Formula	Space group	System	Theory	Remark	Cell volume per atom [Å³ per atom]	expt.
Sn2PbGe3Te6	P1	-	r2SCAN meta-GGA	-	31.3	-
VRuFe4	F-43m	-	MACE-MPA-0 (machine-learned potential)	-	12.1	-
Y2PdTe	R-3m	-	r2SCAN meta-GGA	-	27.1	-
Mg2ZnAl	P6_3/mmc, #194	-	DFT (PBEsol)	-	18.9	-
ordered PbSe0.6Te0.4	Immm, #71	1 GPa	DFT-LDA	-	28.5	-
Ca2AsPS6	R3, #146	+1% isotropic strain within the (0001) plane	HSE06+D3	-	25.5	-
Mg4AlSn	P4/mmm	-	r2SCAN meta-GGA	-	24.9	-
LaYAl2In2	P-3m1, #164	-	DFT (PBEsol)	-	23.8	-
In2SnS	I-42d, #122	[110] axis strained uniaxially by +0.75%	PET-OMat-S (machine-learned potential)	-	32.4	-
MoSi5C6	P3m1, #156	-	DFT-LDA	-	10.6	-
CrAu3	Pm-3m, #221	-	r2SCAN meta-GGA	not the ground state	17.2	-
CuZnBi	F-43m, #216	-	PET-OMat-S (machine-learned potential)	-	20.9	-
ordered NbAs0.25P0.75	C2, #5	+1.5% isotropic strain within the (001) plane	DFT (PBEsol)	-	16.3	-
linzhiite (iron disilicide)	-	[001] axis strained uniaxially by +2%	r2SCAN meta-GGA	-	12.4	unstrained FeSi2 (P4/mmm): volume 12.88 Å³/atom (diffraction)
In7NAs6	R3m	-	PET-OMat-S (machine-learned potential)	-	27.6	-
Ag3AuO2	R-3m, #166	-	r2SCAN meta-GGA	-	17.8	-